Computed values

## Sn$_4$Si$_7$C in Pm, no. 6
PET-OMAD-S (machine-learned potential) results
E$_{form}$: 0.30 eV per atom

## CsGaSe$_3$ in Cc, no. 9
r²SCAN results
E$_{form}$: -0.94 eV per atom

## Mg$_4$CdSnS$_6$ in P2/m, no. 10
SCAN results
E$_{form}$: -1.26 eV per atom

## ScMn$_2$Zn$_4$ in I4/mmm, no. 139
r2SCAN+rVV10 results
remark: not the ground state
E$_{form}$: -0.23 eV per atom

## LuCu2O4 in I41/a
N12 results
remark: doubtful: it includes the strain energy of another functional's geometry
E$_{form}$: -1.58 eV per atom

## Ga$_5$As$_2$Bi$_3$ in I$\bar{4}$m2, no. 119
r²SCAN results
E$_{form}$: -0.14 eV per atom

## SrCd$_2$F$_6$ in C2/m, no. 12
SevenNet-l3i5+D3(BJ) (machine-learned potential) results
E$_{form}$: -2.79 eV per atom

## BaFe$_2$SnO$_6$ in P4/mmm, no. 123
r²SCAN results
E$_{form}$: -1.71 eV per atom

## Ru$_2$PtAl$_3$ in P4/mmm, no. 123
HSE results
E$_{form}$: -1.06 eV per atom

## V$_4$TiC$_5$ in R$\bar{3}$m, no. 166
r2SCAN+rVV10 results
remark: doubtful: it includes the strain energy of another functional's geometry
E$_{form}$: -0.70 eV per atom

## MnNi5In4 in P4/mmm
r²SCAN results
remark: doubtful: it includes the strain energy of another functional's geometry
E$_{form}$: -0.14 eV per atom

## HfAuNi$_4$ in F$\bar{4}$3m, no. 216
optB88-vdW results
remark: doubtful: it includes the strain energy of another functional's geometry
E$_{form}$: -0.46 eV per atom

## C$_{14}$H$_{12}$Ag$_2$F$_6$N$_4$O$_4$ in P$\bar{1}$, no. 2
rVV10 results
E$_{form}$: -0.58 eV per atom

## MnPd$_3$Cu$_4$ in Immm, no. 71
GGA-PBEsol results
E$_{form}$: -0.13 eV per atom

## zirconium ditelluride in P6$_3$/mmc, no. 194
rev-vdW-DF2 results
E$_{form}$: -0.78 eV per atom
measured: ZrTe2 (P-3m1): formation enthalpy = -294.1 kJ/mol (powder, 298.15 K, fluorine combustion calorimetry)

## Y$_2$Ga$_3$ in Cmcm, no. 63
r²SCAN results
E$_{form}$: -0.78 eV per atom

## WIr$_2$Co in Amm2, no. 38
DFT-LDA results
remark: doubtful: it includes the strain energy of another functional's geometry
E$_{form}$: -0.26 eV per atom

## Mo$_4$Pd$_4$AgAu$_3$ in C2, no. 5
r²SCAN results
remark: doubtful: it includes the strain energy of another functional's geometry
E$_{form}$: 0.14 eV per atom

## lead metastannate in I4/mcm, no. 140
HSE results
E$_{form}$: -1.40 eV per atom

## molybdenum phosphide in P6$_3$/mmc, no. 194
DFT-LDA results
remark: doubtful: it includes the strain energy of another functional's geometry
E$_{form}$: -0.72 eV per atom

## Cs$_2$HfO$_3$ in Cmce, no. 64
MACE-MPA-0 (machine-learned potential) results
E$_{form}$: -2.58 eV per atom

## TaNi$_7$ in Fm$\bar{3}$m, no. 225
SevenNet-0 (machine-learned potential) results
E$_{form}$: -0.19 eV per atom

## TaCr$_6$Ge$_6$ in P6/mmm, no. 191
GGA-PBEsol results
E$_{form}$: -0.12 eV per atom

## ZnPb$_2$S$_2$Se in C2, no. 5
PET-OMAD-S (machine-learned potential) results
E$_{form}$: -0.53 eV per atom